DFT results

Calculations on trigonal CGeSi<sub>2</sub> [P3m1] with DFT-PBEsol yield a lowest optical phonon frequency at Γ (imaginary shown as negative) of 102.8 cm^-1.
Calculations on rhombohedral AgF<sub>4</sub>Sc [R-3m] with SevenNet-0 (machine-learned potential) yield a lowest optical phonon frequency at Γ (imaginary shown as negative) of 69.97 cm^-1.
Calculations on Cd2AsCl [P3m1] (+2% uniaxial strain along [0001]) with DFT-PBEsol yield a lowest optical phonon frequency at Γ (imaginary shown as negative) of 29.70 cm^-1.
With DFT (LDA), we obtain for tetragonal Al<sub>4</sub>Ba [I4/mmm] (+1.5% equibiaxial strain in (001)) a lowest optical phonon frequency at Γ (imaginary shown as negative) of 68.57 cm^-1.
Calculations on tetragonal AgCu<sub>2</sub>Pd [P4/mmm] with DFT-PBE yield a lowest optical phonon frequency at Γ (imaginary shown as negative) of 109.0 cm^-1.
Calculations on Al2AsSb [P-4m2] with SevenNet-l3i5 (machine-learned potential) yield a lowest optical phonon frequency at Γ (imaginary shown as negative) of 83.11 cm^-1.
Calculations on tetragonal O<sub>4</sub>SiSn [I-4m2] with MACE-MPA-0 (machine-learned potential) yield a lowest optical phonon frequency at Γ (imaginary shown as negative) of -80.61 cm^-1.
Calculations on CaSrO4 [I422] (+1.5% uniaxial strain along [001]) with DFT-r2SCAN yield a lowest optical phonon frequency at Γ (imaginary shown as negative) of 170.9 cm^-1.
Calculations on tetragonal As<sub>4</sub>MgSn<sub>5</sub> [P-42m] with PET-OMAD-S (machine-learned potential) yield a lowest optical phonon frequency at Γ (imaginary shown as negative) of -30.95 cm^-1.
With DFT-PBEsol, we obtain for trigonal Al<sub>2</sub>InN<sub>4</sub>Sc [P3m1] (-3% equibiaxial strain in (10-10)) a lowest optical phonon frequency at Γ (imaginary shown as negative) of 70.73 cm^-1, an average electronic part of the relative permittivity of 5.923 and a direction-averaged n(0) of 2.434.
With PBE+D3(BJ), we obtain for 1T-tin diselenide (under uniaxial strain of +2% in the [1-100] direction) a lowest optical phonon frequency at Γ (imaginary shown as negative) of 123.9 cm^-1.
Calculations on tetragonal BInP<sub>2</sub> [P-4m2] with DFT-PBEsol yield a lowest optical phonon frequency at Γ (imaginary shown as negative) of 113.3 cm^-1.
Calculations on tetragonal Ba<sub>2</sub>AlNbO<sub>6</sub> (barium aluminum niobate) [P4/mmm] with DFT-PBE yield a lowest optical phonon frequency at Γ (imaginary shown as negative) of -91.34 cm^-1.
With DFT-PBE, we obtain for a sheet of WS2 (+0.8% uniaxial strain in its plane, at right angles to a shortest lattice vector) a lowest optical phonon frequency at Γ (imaginary shown as negative) of 285.2 cm^-1.
Calculations on Sn4Si3C [P3m1] with SevenNet-l3i5 (machine-learned potential) yield a lowest optical phonon frequency at Γ (imaginary shown as negative) of 45.03 cm^-1.
Calculations on rhombohedral BiCa<sub>4</sub>Li<sub>2</sub>Pb [R-3m] with PET-OMAD-S (machine-learned potential) yield a lowest optical phonon frequency at Γ (imaginary shown as negative) of 50.27 cm^-1.
With PET-OMAD-S (machine-learned potential), we obtain for YScAlN3 [P3m1] a lowest optical phonon frequency at Γ (imaginary shown as negative) of 142.4 cm^-1.
Calculations on orthorhombic Pb<sub>2</sub>ZrTiO<sub>6</sub> (PZT 50/50) [Pmm2] with SevenNet-0 (machine-learned potential) yield a lowest optical phonon frequency at Γ (imaginary shown as negative) of 44.61 cm^-1.
Calculations on wurtzite gallium nitride with DFT-PBE yield a lowest optical phonon frequency at Γ (imaginary shown as negative) of 137.5 cm^-1.
Calculations on BiOBr [Pnma] (+0.75% biaxial strain in the (001) plane) with DFT-PBEsol yield a lowest optical phonon frequency at Γ (imaginary shown as negative) of 36.53 cm^-1, an average electronic part of the relative permittivity of 6.686 and a direction-averaged n(0) of 2.586. As measured, BiOBr (layered BiOBr, P4/nmm) has a refractive index of 2.2 (nanostructure, at 1550 nm, in the basal plane, spectral ellipsometry).
With PET-OMat-S (machine-learned potential), we obtain for monoclinic GeNi<sub>3</sub>RuSi<sub>3</sub> [Pm] a lowest optical phonon frequency at Γ (imaginary shown as negative) of 123.8 cm^-1.
Calculations on GeC [P63mc] (on the lattice of SiC) with DFT-PBEsol yield a lowest optical phonon frequency at Γ (imaginary shown as negative) of 117.7 cm^-1, an average electronic part of the relative permittivity of 7.327, a direction-averaged n(0) of 2.707 and a birefringence n<sub>∥</sub> − n<sub>⊥</sub> relative to the optic axis of 0.040.
With DFT-PBEsol, we obtain for rhombohedral Li<sub>8</sub>O<sub>6</sub>Pt [R-3] (2.5 GPa) a lowest optical phonon frequency at Γ (imaginary shown as negative) of 201.0 cm^-1, an average electronic part of the relative permittivity of 3.980, a direction-averaged n(0) of 1.995 and a birefringence n<sub>∥</sub> − n<sub>⊥</sub> relative to the optic axis of 0.042.
With MACE-MPA-0 (machine-learned potential), we obtain for HfTaMoSi6 [P2] a lowest optical phonon frequency at Γ (imaginary shown as negative) of 113.4 cm^-1.
With DFT-PBE, we obtain for NbTiO4 [Cmmm] a lowest optical phonon frequency at Γ (imaginary shown as negative) of 118.2 cm^-1.
With DFT-r2SCAN, we obtain for tetragonal Ge<sub>5</sub>N<sub>8</sub>Si [I-4] a lowest optical phonon frequency at Γ (imaginary shown as negative) of 162.8 cm^-1, an average electronic part of the relative permittivity of 5.127, a direction-averaged n(0) of 2.264 and a birefringence n<sub>∥</sub> − n<sub>⊥</sub> relative to the optic axis of -0.004.
With DFT-PBE, we obtain for tetragonal C<sub>2</sub>CrTa [P4/mmm] a lowest optical phonon frequency at Γ (imaginary shown as negative) of 162.3 cm^-1.
Calculations on cubic AgLiPd<sub>2</sub> [Fm-3m] with PET-OMat-S (machine-learned potential) yield a lowest optical phonon frequency at Γ (imaginary shown as negative) of 116.2 cm^-1.
Calculations on trigonal MgSSe<sub>2</sub>Sn<sub>2</sub> [P-3m1] with DFT-r2SCAN yield a lowest optical phonon frequency at Γ (imaginary shown as negative) of 34.24 cm^-1.
With PBE+D3(BJ), we obtain for tetragonal AsIn<sub>4</sub>P<sub>2</sub>Sb [P-4m2] (biaxially strained by +1.5% in the (001) plane, cell otherwise fixed) a lowest optical phonon frequency at Γ (imaginary shown as negative) of 54.33 cm^-1.
With PET-OMat-S+D3(BJ) (machine-learned potential), we obtain for trigonal Al<sub>4</sub>S<sub>2</sub>SeTe [P3m1] a lowest optical phonon frequency at Γ (imaginary shown as negative) of -28.76 cm^-1.
Calculations on cubic B<sub>3</sub>InP<sub>4</sub> [P-43m] with AM05 yield a lowest optical phonon frequency at Γ (imaginary shown as negative) of 129.1 cm^-1.